We ran MACE-MPA-0 (machine-learned potential) on Ca2Pb2TeS3 [I4/mmm] and found that its E_form is -1.2 eV/atom. When neutral Ta_Al (12-fold site) in tetragonal TaCoAl5 [P4/mmm] (28 atoms/cell) is calculated with r2SCAN, the near-Fermi-level density of states (DOS, window half-width ≈ 0.4 eV) is 0.432 states/eV per atom. When Ga_Si (site 3 of 3) in tetragonal Sc2CoPt3Si4 [P-4m2] (1/16 substitution) is calculated with HISS, the near-Fermi-level density of states (DOS, window half-width ≈ 0.4 eV) is 0.301 states/eV per atom. When Fe2NiAs [I4/mmm] is calculated with r2SCAN, the E_form is -0.1 eV/atom. When monoclinic Zr2TiRuN4 [P2_1/m] is calculated with PBEsol (remark: without LO-TO splitting), the highest-frequency Γ mode without LO–TO splitting is 638 cm^-1. We ran HSE06 on rhombohedral CsBrF6 [R-3] and found that its volume is 19 Å3/atom. Experimentally, it has a volume of 17.48 Å³/atom (diffraction). When neutral Vac_Se (site 7 of 8) in trigonal Nb2WMoSe8 [P3m1] (36 atoms/cell) is calculated with GFN1-xTB (tight binding) (remark: doubtful: it relaxed to a cell whose proportions differ from the given one's by over 8%), the near-Fermi-level density of states (DOS, window half-width ≈ 0.4 eV) is 0.608 states/eV per atom. When La_Ca in tetragonal CaAl4 [I4/mmm] (1/9 substitution) is calculated with PET-OMat-S (machine-learned potential), the ΔE_sub is -0.8 eV. When a 2D sheet of trigonal Al2Se3 [P3m1] (layer number N = 1) is calculated with PET-MAD-S 1.6+D3(BJ) (machine-learned potential), the energy of cleavage is 0.4 J m-2. When Be_Al (site 2 of 2) in D022 VAl3 [I4/mmm] (1/27 substitution) is calculated with r2SCAN, the near-Fermi-level density of states (DOS, window half-width ≈ 0.4 eV) is 0.293 states/eV per atom. When monoclinic Au3Sn2Sb [C2/c] is calculated with PBEsol (remark: without LO-TO splitting), the highest-frequency Γ mode without LO–TO splitting is 157 cm^-1. We ran mBEEF on the (110) surface of Hg2STe [I-42d] (8.8 Å film) (remark: doubtful: it includes the strain energy of another functional's geometry) and found that its specific surface energy is 0.1 J m-2. We ran PBEsol on neutral Vac_Rb (site 1 of 2) in rhombohedral CsRb2YI6 [R3] (30 atoms/cell) and found that its M_tot per cell is 0.999 Bohr magnetons and its maximum site-projected spin moment is 0.097 Bohr magnetons. When the rhombohedral Ti4CuAl3 (11-20) surface [R3m] (slab thickness = 7.1 Å) is calculated with r2SCAN, the vacuum work function is 3.6 eV. When tetragonal Mg3RhCu2 [P4/mmm] is calculated with rev-vdW-DF2, the near-Fermi-level density of states (DOS, window half-width ≈ 0.2 eV) is 0.333 states/eV per atom. We ran PBEsol on the triclinic Pd13Si2 (100) surface [P-1] (slab thickness = 9.7 Å) and found that its vacuum work function is 4.8 eV. We ran r²SCAN+rVV10 on the (110) surface of Ti4CoPd [P4/mmm] (8.5 Å film) and found that its net magnetic moment μ is 0.3 μ_B/atom. When orthorhombic Ti8Al7Ge [Immm] (dopants on nearby sites) is calculated with r2SCAN, the d_min(Ge–Ge) is 3.018 angstrom. We ran HSE06 on orthorhombic KCN [Pmmn] and found that its lattice parameter along the a axis is 4.233 angstrom, its lattice parameter b is 6.180 angstrom, its unit cell dimension c is 5.309 angstrom, its ρ_calc is 1.557 g/cm3, its average distance from each atom to its closest neighbor is 1.732 angstrom and its smallest interatomic separation is 1.166 angstrom. In the lab, it shows a = 4.2 Å (neutron diffraction, on the paper's own axes). In the lab, KCN (cubic, Fm-3m) shows a density of 1.52 g/cm³. We ran PBEsol on orthorhombic CsKTe3 [Cmc2_1] and found that its E_form is -0.7 eV/atom. When a sheet of SnZrO3 [R-3] (3 layers) is calculated with LDA, the hole effective mass m_h* harmonically averaged over directions is 0.595 m_0. When the (10-10) surface of Ti2Co3Ge [P63/mmc] (8.3 Å film) is calculated with HSE06, the vacuum work function is 4.0 eV. When the orthorhombic V5Co (010) surface [Cmmm] (slab thickness = 6.1 Å) is calculated with PBEsol, the specific surface energy is 3.2 J m-2. When tetragonal MgMnSi [P4/nmm] is calculated with PBEsol+DMFT, the calculated bandgap energy is 0.0 eV. We ran PBEsol on Zr_Ba in tetragonal Ba2SrInO [P4/mmm] (1/12 substitution) and found that its near-Fermi-level density of states (DOS, window half-width ≈ 0.4 eV) is 0.596 states/eV per atom. We ran r²SCAN+SOC on the tetragonal ScGe (001) surface [I4_1/amd] (slab thickness = 10.0 Å) and found that its vacuum work function is 2.8 eV. We ran r2SCAN on Al substituting for Co in ZrNbCoSi2 [I-4m2] (1 in 5) and found that its lattice parameter along the a axis is 3.794 angstrom, its unit cell dimension c is 11.15 angstrom, its average distance from the dopant site to its 8 nearest neighbors is 2.615 angstrom and its volume change per atom is 0.870 %. When neutral C_i in tetragonal Y2ScZn [P4mm] (32 atoms/cell) is calculated with N12, the near-Fermi-level density of states (DOS, window half-width ≈ 0.4 eV) is 1.236 states/eV per atom. When monoclinic YScTa2O8 [P2] is calculated with PBEsol, the E_form is -3.3 eV/atom. When neutral Vac_Pt (site 2 of 2) in orthorhombic Ru5Pt3 [Cmm2] (in the ruthenium-rich limit, using a cell of 32 atoms) is calculated with SOGGA (remark: doubtful: it includes the strain energy of another functional's geometry), the formation energy E_f is 2.5 eV. We ran HSE06+D3 on a 2D sheet of monoclinic Sb6SeTe8 [C2/m] (layer number N = 1) and found that its calculated smallest direct gap is 1.192 eV. When Pb_Si in hexagonal CaAl2Si2 [P6_3/mmc] (1/12 substitution) is calculated with HISS, the near-Fermi-level density of states (DOS, window half-width ≈ 0.4 eV) is 0.087 states/eV per atom.